Computed values

Task: estimate the DFT (LDA) result for WTi4C5 (space group I4/m).
Answer: density of states N(E) averaged over approximately EF ± 0.2 eV 0.286 states/eV per atom

Q: What does PET-OMAD-S (machine-learned potential) give for Ga3BN2P2 (space group P-4m2) (remark: without LO-TO splitting)?
A: The highest-frequency Γ mode without LO–TO splitting is 703 1/cm.

Task: estimate the SOGGA result for Y5Pb2O12 (space group C2/m).
Answer: formation energy from the elements -2.58 eV atom⁻¹

Task: estimate the DFT (LDA) result for AlBiLiO6Sc (space group R3).
Answer: average electronic part of the relative permittivity 5.196 and isotropically averaged refractive index n(λ → ∞) 2.279

Q: What does r²SCAN+D3(BJ)-ATM give for AgKO2Tl2 (space group Cm)?
A: The lowest zone-centre optic mode frequency (negative when imaginary) is 42.07 1/cm.

Task: estimate the PET-OMat-S (machine-learned potential) result for CuLuNiZn (space group R3m).
Answer: volume per atom 16.3 Å3/atom

Q: What does GAM give for PdSi2 (space group Fm-3m) (in the NiSi2 lattice) (remark: without LO-TO splitting)?
A: The highest-frequency Γ mode without LO–TO splitting is 425 1/cm.

Task: estimate the DFT-r2SCAN result for Au2MgY (space group Fm-3m).
Answer: electron MFP at 300 K 5.632 nm

Q: What does BLYP give for rock-salt tin(II) telluride (+1% [110] uniaxial strain)?
A: The volume per atom is 36.1 Å3/atom.
Measurements on unstrained SnTe (Fm-3m) find a volume of 31.45 Å³/atom (diffraction).

Task: estimate the PBEsol+D3(BJ) result for Al4As2InP3 (space group R3m).
Answer: theoretical bandgap 1.09 eV

Q: What does r²SCAN+D3(BJ)-ATM give for CsRbAu2O4 (space group Amm2)?
A: The total (electronic + ionic) dielectric constant is 6.1.

Q: What does DFT-PBEsol give for Ag2Ba2S5Sc2Se (space group Cm)?
A: The directional harmonic mean hole mass ⟨1/mh*⟩⁻¹ is 0.453 m₀, the VRH shear modulus G is 30.04 GPa, the VRH-averaged elastic modulus E is 78.13 GPa, the Voigt-Reuss-Hill Poisson ratio ν_VRH is 0.301 and the polycrystalline longitudinal sound velocity is 4.579 km s⁻¹.

Task: estimate the DFT-r2SCAN result for AgPPd (space group F-43m).
Answer: density ρ 8.102 g cm⁻³, mean nearest-neighbour distance 2.537 angstrom, cell parameter a 5.858 angstrom and mean bond length between the Ag site and its 4 nearest neighbours 2.537 angstrom

Task: estimate the HSE06+D3(BJ) result for WMo3Se4Te4 (space group P3m1).
Answer: theoretical bandgap 0.79 eV

Task: estimate the PBEsol+SOC result for CoLuZn (space group Imma) (in the ScCoZn lattice).
Answer: density of states N(E) averaged over approximately EF ± 0.2 eV 0.590 states/eV per atom

Q: What does PET-OMat-S (machine-learned potential) give for Sc4IrZn3 (space group P4/mmm)?
A: The lowest zone-centre optic mode frequency (negative when imaginary) is 54.74 1/cm.